{"formula": "monoclinic GeN2OSi", "sg": "P21, #4", "case": "+0.75% biaxial strain in the (100) plane", "xc": "PBE", "remark": "doubtful", "harmonic average of the effective mass of holes over crystal directions [m_0]": 7.661}
{"formula": "In2AlPSb2", "sg": "I-4m2", "xc": "PET-OMAD-S (machine-learned potential)", "G_VRH [GPa]": 24.66, "Hill Young's modulus EH [GPa]": 63.62, "single-crystal elastic constant C11 [GPa]": 89.53, "single-crystal elastic constant C12 [GPa]": 22.70, "single-crystal elastic constant C13 [GPa]": 39.57, "single-crystal elastic constant C33 [GPa]": 72.28}
{"formula": "tetragonal HfO6PbSr2", "sg": "I4/m, #87", "xc": "SevenNet-l3i5 (machine-learned potential)", "minimum optical phonon frequency ω_min at the Γ point (imaginary modes negative) [1/cm]": -103.9}
{"formula": "monoclinic La2O6SnSr", "sg": "P21/c, #14", "xc": "PBEsol", "lattice parameter a [angstrom]": 9.157, "b lattice parameter [angstrom]": 5.640, "unit-cell parameter c [angstrom]": 5.993, "D_calc [g/cc]": 6.226, "mean NN distance [angstrom]": 2.175, "lattice angle β of the conventional cell [deg]": 91.24}
{"formula": "monoclinic NiO4W", "sg": "P2/c, #13", "case": "+0.75% biaxial strain in the (001) plane", "xc": "r2SCAN", "average electron effective mass [m_0]": 1.06}
{"formula": "orthorhombic IrMoO5", "sg": "Amm2, #38", "case": "+4.5% biaxial strain in the (001) plane", "xc": "MACE-MPA-0 (machine-learned potential)", "strain energy [meV per atom]": 61.81, "average of the two in-plane principal stresses (tension taken as positive) [GPa]": 14.87}
{"formula": "rock-salt CrN", "experiment": "ordered moment 2.4 μB (for Cr, in the orthorhombic phase below the Néel point, by neutron diffraction)", "xc": "LDA", "remark": "not the ground state", "mean density of states in a window of roughly ±0.2 eV centred on EF [states/eV per atom]": 0.983, "spin polarisation near the Fermi level [%]": 34.73, "highest spin moment of any atom [μB]": 1.346}
{"formula": "MgZnSc4Se8", "sg": "F-43m", "xc": "PBEsol", "calculated minimum direct band gap [eV]": 0.427}